Simulation summary

Calculations on tetragonal PbSiGe₂ (space group P4̄m2) with optB88-vdW yield a bulk modulus B of 47 GPa.
Calculations on trigonal PtS₂ (space group P3̄m1) (biaxially strained by +2% in the (0001) plane) with GFN1-xTB (tight binding) yield a lowest zone-center optical phonon frequency (negative if imaginary) of -136.9 cm^-1.
With GGA-PBEsol, we obtain for tetragonal Ag₂Na₃ (space group P4/mmm) (external pressure of 4 GPa) a cell parameter a of 3.562 Å, a c of 16.18 Å, a ρ of 4.607 g/cm^3, a ⟨dNN⟩ of 2.962 Å, a shortest Ag–neighbor distance in the first coordination shell of 2.909 Å and a maximum first-shell Ag–neighbour separation r_max of 3.007 Å.
Calculations on cubic Ga₄ZnMgO₈ (space group F4̄3m) (biaxially strained by -2.4% in the (110) plane) with GFN1-xTB (tight binding) yield an energy relative to the unstrained structure of 7.237 meV per atom and a mean biaxial stress (tension positive) of -4.363 GPa.
With SevenNet-l3i5 (machine-learned potential), we obtain for monoclinic Ni₂CoFeB₄ (space group Pm) a bulk modulus B of 262 GPa.
Calculations on monoclinic NbTaSb₂O₁₀ (space group Pm) with GGA-PBEsol yield a cell parameter a of 6.751 Å, a lattice parameter b of 3.823 Å, a c of 7.752 Å, a ρ of 5.860 g/cm^3, a ⟨dNN⟩ of 1.930 Å and an angle between the a and c axes of the conventional cell of 106.4 degrees.
Calculations on trigonal Al₃AsSb₂ (space group P3m1) (+4.5% [0001]/[11̄00] shear strain) with PET-MAD-S 1.6+D3(BJ) (machine-learned potential) (remark: without LO-TO splitting) yield a highest Γ-point phonon frequency of 359 cm^-1.
With MACE-MPA-0 (machine-learned potential), we obtain for orthorhombic TiSi₂O₆ (space group C222) (external pressure of 2 GPa) (remark: without LO-TO splitting) a highest Γ-point phonon frequency of 1121 cm^-1.
With BLYP, we obtain for monoclinic V₂CuO₆ (space group C2/m) a maximum local spin moment of 0.553 μB. Experimentally, V2CuO6 (triclinic, P-1) has an ordered moment of 0.72 μB (for Cu, 0 K, powder neutron diffraction with NMR extrapolation).
With GGA-PBEsol, we obtain for alpha-Si₃N₄ (space group P31c) (+1.6% strain applied along the [0001] axis) a hole eff. mass (directional harmonic avg.) of 1.477 m0, an energy relative to the unstrained structure of 3.095 meV per atom and a uniaxial stress (tension positive) of 5.984 GPa.
With GGA-PBE, we obtain for Bi2RuFeO6 (space group R3) (+2.4% biaxial strain in the (0001) plane) (remark: not the ground state) a cell parameter a of 5.799 Å, a c of 13.39 Å, a ρ of 8.574 g/cm^3, a ⟨dNN⟩ of 2.102 Å, a shortest Fe–neighbor distance in the first coordination shell of 2.000 Å and a maximum first-shell Fe–neighbour separation r_max of 2.205 Å.
With vdW-DF-cx, we obtain for Pd a stiffness matrix element C44 of 78.88 GPa. In the lab, it shows a C44 of 71 GPa (single crystal).
With GGA-PBE, we obtain for rhombohedral GeS (space group R3m) (biaxially strained by -0.75% in the (0001) plane) a calculated minimum direct band gap of 0.530 eV. Experiment gives unstrained GeS (Pnma) a smallest direct gap of 1.59 eV (single crystal, 295 K, photoreflectance).
Calculations on orthorhombic OsAs₂ (space group Pnnm) (using the FeAs₂ cell parameters) with MACE-MPA-0+D3(BJ) (machine-learned potential) yield a bulk modulus B of 390 GPa.
Calculations on rhombohedral ZnGeAs₂ (space group R3m) with r²SCAN yield a ρ of 5.246 g/cm^3, a ⟨dNN⟩ of 2.422 Å, a cell parameter a of 4.021 Å, a c of 19.53 Å and a minimum distance from Zn to any other atom of 2.389 Å. As measured, ZnGeAs2 (I-42d) has a density of 5.29 g/cm³ (298 K, pycnometry).
With LDA (VWN), we obtain for trigonal YScN₂ (space group P3m1) (using the ScInN₂ cell parameters) a calculated bandgap of 2.6 eV.